Calculated properties

NbNBr (P3m1, no. 156)
functional: LDA
electronic density of states near the Fermi level (within about 0.2 eV): 1.063 states/eV per atom
mean carrier speed at the Fermi energy: 2.192 10⁵ m/s

ordered AlAs$_{0.25}$P$_{0.75}$ (P$\bar{4}$3m, no. 215)
functional: HSE06
remark: doubtful: it includes the strain energy of another functional's geometry
mixing energy relative to AlP and AlAs in the F$\bar{4}$3m structure: 5.422 meV per atom

NaCoO2 (Pmmn), (010) surface, 4.3 Å film
functional: PBEsol
surface energy σ: 0.3 J/m^2

Mo$_{2}$WNb(010) surface (Cmmm, no. 65), 9.0-Å-thick slab
functional: PBE
work function: 4.7 eV

ordered Si$_{1.5}$Ge$_{0.5}$C(100) surface (C2, no. 5), 5.0-Å-thick slab
functional: PBEsol
average nearest-neighbor distance: 1.949 angstrom
z$_{max}$ − z$_{min}$ of the slab's atomic positions: 4.769 angstrom
shortest interatomic distance: 1.667 angstrom

α-SnO (P4/nmm), neutral Sn interstitial, 32-atom cell, O-rich
functional: SevenNet-l3i5 (machine-learned potential)
remark: doubtful: it includes the strain energy of another functional's geometry
defect formation enthalpy ΔH$_{f}$: 6.0 eV

rutile MgF2 (P42/mnm), neutral Mg vacancy, 24-atom cell
functional: PBE
average displacement of first-nearest-neighbor atoms away from the defect site: 0.167 angstrom
max. displacement of host atoms: 0.196 angstrom

I-WCu$_{2}$S$_{4}$, 2D slab, 1 layer thick
functional: PBE
electron affinity (EA): 4.1 eV

MoGeSi (I4mm), (110) surface, 11.6 Å film
functional: PBE
electronic density of states near the Fermi level (within about 0.2 eV): 0.580 states/eV per atom

CeB$_{2}$C$_{2}$ (P4/mbm, no. 127)
functional: PBEsol
remark: doubtful: the run may have ended in a false, metastable or unconverged electronic or spin state
net magnetic moment μ: 0.0 μB/atom

ordered Mg$_{1.5}$Zn$_{0.5}$In (P$\bar{6}$2m, no. 189)
functional: r2SCAN
lattice parameter along the a axis: 5.668 angstrom
c-axis lattice parameter: 4.686 angstrom

Mn2GaAlSn2 (P4mm), neutral Sn-on-Ga antisite, 24-atom cell, from the pure elements
functional: TPSS
remark: doubtful: it includes the strain energy of another functional's geometry
defect formation enthalpy ΔH$_{f}$: 0.3 eV

Mo$_{2}$Zr$_{2}$C$_{3}$Si (P6$_{3}$mc, no. 186), Zr-site Sc (6-fold site), with 8.33% scandium
functional: r2SCAN
lattice parameter along the a axis: 3.199 angstrom
c-axis lattice parameter: 23.18 angstrom
⟨d$_{NN}$⟩ (dopant site, 6-fold coordination): 2.310 angstrom
relative change in mean atomic volume: -0.314 %

CuPt-ordered InGaP2 (R3m), (11-20) surface, 6.0 Å film
functional: PET-OMat-S (machine-learned potential)
surface energy σ: 0.6 J/m^2

Si-XII(11$\bar{2}$0) surface, H-passivated thin film, t = 7.1 Å
functional: LDA
electron affinity (EA): 3.7 eV

cubic MnKF$_{3}$, Mn-site Cu, 1 out of 8
functional: PBE
total spin moment per cell: 4.002 Bohr magnetons
maximum spin magnetic moment on a single atom: 4.473 Bohr magnetons

ordered BeTe$_{0.25}$Se$_{0.75}$ (P$\bar{4}$3m, no. 215)
functional: PBE
calculated E$_{gap}$: 2.0 eV

InAlSc$_{4}$N$_{6}$(010) surface (Cmmm, no. 65), 13.4-Å-thick slab
functional: LDA (VWN)
calculated E$_{gap}$: 0.3 eV

MoSSe (P$\bar{3}$m1, no. 164), neutral Se vacancy, 24-atom supercell, referenced to the pure elements
functional: r2SCAN+D3(BJ)
defect formation enthalpy ΔH$_{f}$: 2.9 eV

Ge$_{2}$TiSiN$_{4}$O$_{2}$ (P1, no. 1), N-site C (site 2 of 4), with 12.5% carbon
functional: PBE
total spin moment per cell: 1 Bohr magnetons
maximum spin magnetic moment on a single atom: 0.241 Bohr magnetons

K4ZnP2 (R-3m)
functional: r2SCAN
formation energy: -0.5 eV/atom

WThB$_{4}$ (Cmmm, no. 65)
functional: LDA
electronic density of states near the Fermi level (within about 0.4 eV): 0.311 states/eV per atom

Ni2TlS2, (101) film, about 7 Å thick, with O for the outermost S
functional: r2SCAN+rVV10
remark: doubtful
work function: 4.7 eV

α-Al(111) surface, 18.7-Å-thick slab
functional: LDA
calculated E$_{gap}$: 0.0 eV
measured: bulk Al (Fm-3m): band gap = 0 eV (a metal, no gap)

ordered LiZnAs$_{0.75}$P$_{0.25}$ (P$\bar{4}$3m, no. 215)
functional: PBE+D3(BJ)
hole effective mass m$_{h}$* harmonically averaged over directions: 0.157 m_0

CuBa$_{2}$O$_{3}$(001) surface (Immm, no. 71), 6.5-Å-thick slab
functional: PBEsol
work function: 1.7 eV

Ca$_{3}$BN$_{3}$(110) surface (P4/mmm, no. 123), 7.6-Å-thick slab
functional: optB88-vdW
electron affinity (EA): 1.8 eV

ordered Cu$_{3}$Sn$_{0.5}$Si$_{0.25}$Ge$_{0.25}$ (Fmm2, no. 42)
functional: rSCAN
remark: doubtful: it includes the strain energy of another functional's geometry
mixing energy relative to Cu$_{6}$SnGe and Cu$_{6}$SnSi in the Pmm2 structure: 0.182 meV per atom

ordered Ge$_{1.5}$Si$_{1.5}$N$_{4}$ (P$\bar{6}$, no. 174), neutral Si vacancy, supercell of 28 atoms
functional: LDA
remark: doubtful: the moment doesn't fit the electron count, so bands are partly filled on this k-mesh
total spin moment per cell: 3.068 Bohr magnetons
maximum spin magnetic moment on a single atom: 0.794 Bohr magnetons

AlCo(11$\bar{2}$0) surface (R$\bar{3}$m, no. 166), 8.1-Å-thick slab
functional: PBEsol
work function: 4.2 eV

Al$_{2}$AgCo (P4/mmm, no. 123), Ag-site Au, at a (001) biaxial strain of -3% (ordered structure's axes), site fraction 1/8
functional: AM05
remark: doubtful: it includes the strain energy of another functional's geometry
energy of substitution: -0.5 eV

rhombohedral BiFeO3 (R3c)
functional: r2SCAN
maximum spin magnetic moment on a single atom: 3.955 Bohr magnetons
measured: ordered moment = 3.9 μB (for Fe, give or take 0.2, including the spin that spreads onto neighbouring oxygen, at 5 K, by inelastic neutron scattering, on a single crystal)